Calculated properties

Within r²SCAN, YNi4Sb2 (P42/mnm) is found to have a unscreened plasma energy of free electrons of 2.94 eV, a least unscreened plasma energy over polarisations of 2.53 eV, a lowest plasmon of 16.48 eV, a plasmonic quality −ε1/ε2 at 633 nm of 0.07, a sunlight absorbed by an opaque piece of 46 % and a daylight through a 10 nm film of 32 %.

Ca$_{2}$Ag$_{4}$ZnGa$_{3}$ (P$\bar{4}$m2) was studied in r²SCAN, where its unscreened plasma energy of free electrons equals 6.16 eV, its least unscreened plasma energy over polarisations equals 5.60 eV, its lowest plasmon equals 10.95 eV, its plasmonic quality −ε1/ε2 at 633 nm equals 2.0, its sunlight absorbed by an opaque piece equals 21 % and its daylight through a 10 nm film equals 40 %.

CsBS2 (R-3c) was studied in r²SCAN+rVV10, where its electron mass (in the ab plane) equals 2.5 m_e and its electron mass (along c) equals 2.7 m_e.

Within HSE, NiMoO$_{4}$ (Cmcm) is found to have a calculated band gap of 4.66 eV. Measurements on NiMoO4 (monoclinic alpha-NiMoO4, C2/m) find a band gap of 2.35 eV (powder, UV-Vis absorption).

Pt$_{5}$SiSb (P4/mmm) was studied in r²SCAN, where its unscreened plasma energy of free electrons equals 3.78 eV, its least unscreened plasma energy over polarisations equals 3.39 eV, its lowest plasmon equals 20.44 eV, its sunlight absorbed by an opaque piece equals 41 %, its daylight through a 10 nm film equals 15 % and its width of hyperbolic range equals 0.00 eV.

Within r²SCAN+rVV10, CsTlVS$_{3}$ (P$\bar{1}$) is found to have a field gradient Vzz (Cs) of 3.21 ×10²¹ V/m², a field gradient's asymmetry (Cs) of 0.72, a quadrupole coupling size (Cs) of 0.266 MHz, a highest NQR line (Cs) of 0.054 MHz, a field gradient Vzz (Tl) of 10.1 ×10²¹ V/m² and a field gradient's asymmetry (Tl) of 0.90.

Within r²SCAN+rVV10, the 121Sb Mössbauer parameters of Sn$_{3}$Bi$_{3}$Sb (P$\bar{1}$) is found to have an isomer shift against InSb (Sb) of -1.95 mm/s, a quadrupole coupling (Sb) of 2.70 mm/s, a field gradient Vzz (Sb) of -6.15 ×10²¹ V/m² and a field gradient's asymmetry (Sb) of 0.71.

Within r²SCAN, CaNi$_{2}$Si (Pmmn) is found to have a plasma frequency of 4.31 eV, a rms Fermi velocity of 6.02 ×10⁵ m/s, a resistivity times mean free path of 16.6 ×10⁻¹⁶ Ω m², a lowest plasma frequency of 1.28 eV, a highest plasma frequency of 5.32 eV and a resistivity times mean free path along best axis of 10.5 ×10⁻¹⁶ Ω m².

Within r²SCAN, Y$_{2}$V$_{3}$Ge$_{4}$ (P2$_{1}$/c) is found to have a mean Bader charge (Y) of 1.57 e, a mean Bader charge (V) of 0.85 e and a mean Bader charge (Ge) of -1.42 e.

Within r²SCAN, ordered CoGa$_{0.25}$Al$_{0.75}$ (Pmmm) (remark: metallic, and in good metals electrons carry most of the heat) is found to have a bulk over shear modulus of 1.39, a longitudinal sound speed of 7.00 km/s, a transverse sound speed of 4.24 km/s, a mean sound speed of 4.69 km/s, a Debye temperature of 619 K and a minimum lattice thermal conductivity of 1.7 W/(m K).

Within r²SCAN, Tutton salt Rb$_{2}$Zn(SeO$_{4}$)$_{2}$·6H$_{2}$O is found to have an elastic constant (C11) of 36.8 GPa, an elastic constant (C12) of 19.2 GPa, an elastic constant (C13) of 22.4 GPa, an elastic constant (C22) of 43.9 GPa, an elastic constant (C23) of 15.5 GPa and an elastic constant (C33) of 42.7 GPa.

Within HSE, RbUCl6 (R-3m) is found to have a calculated least direct gap of 3.58 eV.

Within r²SCAN, Zr$_{2}$Pt$_{9}$Sn (P4/mmm) is found to have a field gradient Vzz (Zr) of 0.02 ×10²¹ V/m², a field gradient Vzz (Sn) of 1.89 ×10²¹ V/m² and a field gradient's asymmetry (Sn) of 0.00.

Within r²SCAN, SrLaPt$_{2}$Ga$_{2}$ (P$\bar{3}$m1) (remark: metallic, and in good metals electrons carry most of the heat) is found to have an electronic thermal conductivity by Wiedemann Franz at 300 K of 25 W/(m K), a bulk over shear modulus of 3.43, a longitudinal sound speed of 3.44 km/s, a transverse sound speed of 1.58 km/s, a mean sound speed of 1.78 km/s, a Debye temperature of 185 K and a minimum lattice thermal conductivity of 0.45 W/(m K).

Ho2O3 (Ia-3) was studied in r²SCAN (remark: 4f levels left out), where its energy above hull equals 0.0 meV/atom and its density equals 8.61 g/cm³. When it is measured, the density is 8.36 g/cm³ (cubic).

Within r²SCAN+U+rVV10 shifted to the HSE06 gap, FeSn2F6 (P-1) is found to have an onset of direct absorption at 1 per μm of 4.49 eV, a calculated onset above band gap of 0.64 eV, an onset of direct absorption at 10 per μm of 5.02 eV, a direct absorption at 589 nm of 0.00 per μm and an efficiency of an ideal solar cell 0.5 μm thick by direct absorption of 0.0 %.

Within r²SCAN, Ta$_{2}$Nb$_{3}$Al (Cmmm) is found to have a states at the Fermi level per eV per atom of its element (Ta 5d) of 1.01, a states at the Fermi level per eV per atom of its element (Nb 4d) of 0.96 and a states at the Fermi level per eV per atom of its element (Al 3p) of 0.37.

Within r²SCAN, Ti$_{8}$FeRh$_{3}$ (P4/mmm) is found to have a mean interband ε2 from 800 to 2500 nm of 43.

Within r²SCAN, La2Ru4Ge3P (P4mm) is found to have an elastic constant (C11) of 243 GPa, an elastic constant (C12) of 106 GPa, an elastic constant (C13) of 74.4 GPa, an elastic constant (C33) of 159 GPa, an elastic constant (C44) of 71.5 GPa and an elastic constant (C66) of 105 GPa.

Within r²SCAN, NbGe$_{2}$ (I4/mmm) is found to have a permittivity at 633 nm (ε1) of 7.9 and a permittivity at 633 nm (ε2) of 24.

Within r²SCAN, Ta$_{2}$O$_{5}$ (C2) is found to have a mean Bader charge (Ta) of 2.94 e and a mean Bader charge (O) of -1.18 e.

CuZn$_{2}$TeO$_{6}$ (P2$_{1}$/c) was studied in HSE, where its calculated band gap equals 3.34 eV.

Within r²SCAN+rVV10, Rb3Nd2AcS6 (C2/m) (remark: 4f levels left out) is found to have an energy above hull of 5 meV/atom and a density of 4.42 g/cm³.

C$_{28}$H$_{32}$CdO$_{9}$ (C2) was studied in r²SCAN + SOC, where its valence spin splitting equals 0.00 meV and its conduction spin splitting equals 0.00 meV.